Simulation summary

r²SCAN run on PtCu2Ag5 (P4/mmm) finished: B_0 = 130 GPa
r²SCAN run on LaRh2P (Cmcm) finished: G = 56 GPa, Young's modulus E = 148 GPa
a hybrid's calculation of manganese's light (HSE06 ΔSCF on r2SCAN+U's structure, scaled to measurement) run on YCuMg3S5 (C2/m) finished: Mn²⁺ photoluminescence (PL) energy = 1.84 eV
r²SCAN run on AgNb3Se6 (Cmc21) finished: volume per atom = 23.8 A^3/atom
r2SCAN+D4 run on 2H-molybdenum ditelluride (P63/mmc) finished: calculated minimum direct energy gap = 1.08 eV [measured: smallest direct gap 1.06 eV (spectroscopic ellipsometry)]
r²SCAN run on KMgSb (P4/nmm) finished: formation energy per atom = -0.75 eV per atom
r²SCAN run on beta-MoB (Cmcm) finished: ρ_calc = 8.61 g/cm3, energy relative to competing phases = 12 meV atom⁻¹, E_coh = 6.42 eV per atom, D(E_F) = 0.43 per eV per atom [measured: density 8.4 g/cm³ (β)]
r2SCAN+rVV10 run on RbInTe2 (C2/c), (11-1) surface (remark: may be polar) finished: surface energy σ = 0.35 J/m2
HSE06 run on Ca2P2Se6 (P21/c) finished: calculated band gap E_g = 3.24 eV
r²SCAN run on CuSi2N3 (Cmc21) finished: B_0 = 140 GPa
r²SCAN run on ZrRu2Si2 (I4/mmm) finished: volume per atom = 15.5 A^3/atom
r²SCAN run on wurtzite boron phosphide finished: formation energy per atom = -0.47 eV per atom [measured: BP (phase not stated): formation enthalpy -27.6 kcal/mol (298 K, crystalline, fluorine bomb calorimetry)]
the study of a defect (r2SCAN, against HSE06's band edges) run on ScRhO3 (R32), Mg substitutional on Sc (Mg_Sc) finished: impurity formation energy for a Fermi level at the center of the band gap = -0.64 eV
r2SCAN+rVV10 run on MgHgGeTe4 (I-4), interstitial Ag (Ag_i) (remark: in a cell of 14 atoms) finished: ΔV on adding one Ag atom = 34.4 Å^3
r²SCAN run on LuV21Te22Se17S3 (Cm) finished: calculated band gap E_g = 0.00 eV
r²SCAN run on HfSb (Cmcm), interstitial O finished: binding energy of an extra oxygen atom to the host lattice = 5.08 eV, ΔV on adding one O atom = 5.3 Å^3, change in the cell's net magnetic moment due to a single oxygen interstitial = 0.00 μB
r2SCAN+U run on Ca4Ni3V(P2O7)4 (P1) finished: ρ_calc = 3.59 g/cm3, energy relative to competing phases = 9 meV atom⁻¹
r²SCAN run on Li3Ga3SiTe4S4 (P-4) finished: volume per atom = 25.5 A^3/atom
r2SCAN+rVV10 run on Hg5Te4Se (R3m) finished: net magnetization = 0.00 μ_B/atom
HSE06 run on aluminum fluoride (Cmmm) finished: calculated band gap E_g = 10.05 eV [measured: AlF3 (R-3c): band gap 11.0 eV (approximate value)]
r²SCAN run on (1 0 1)-oriented Ni5Te3 surface (Pmmn), treated as non-magnetic finished: vacuum work function = 4.47 eV
LDA against the same mixture relaxed again run on Ti4Fe5Sb4 (P-43m), compare: mixture finished: formation energy with respect to competing phases (LDA) = -99 meV atom⁻¹
r²SCAN run on (1 1 -3)-oriented SrLa8Zr7N16 surface (P-1) finished: surface energy σ = 0.87 J/m2
r2SCAN+rVV10 run on (3 3 1)-oriented LiPtZn2 surface (Fm-3m) finished: vacuum work function = 3.98 eV
HSE06 run on Nb20WO53 (P4/m) finished: calculated band gap E_g = 2.41 eV
r2SCAN+rVV10 run on (1 0 3)-oriented Hf4AgHg surface (P4/mmm) finished: vacuum work function = 4.35 eV
r²SCAN run on (1 0 0)-oriented rutile niobium dioxide surface finished: DFT-r2SCAN adsorption energy of atomic hydrogen = -0.08 eV
r2SCAN+rVV10 run on (1 1 2)-oriented MgCdSe2 surface (P-4m2) finished: VBM depth below vacuum = 6.29 eV
r²SCAN run on (0 0 1)-oriented BaCaPd4Si4 surface (P4/mmm) finished: surface energy σ = 0.84 J/m2
r2SCAN+rVV10 run on BiReO5 (P-1) finished: formation energy per atom = -1.59 eV per atom
HSE06 run on K4YSb3Te8 (R-3m) finished: calculated band gap E_g = 1.20 eV
r2SCAN+rVV10 run on ZrBS (Cmcm) finished: calculated band gap E_g = 0.00 eV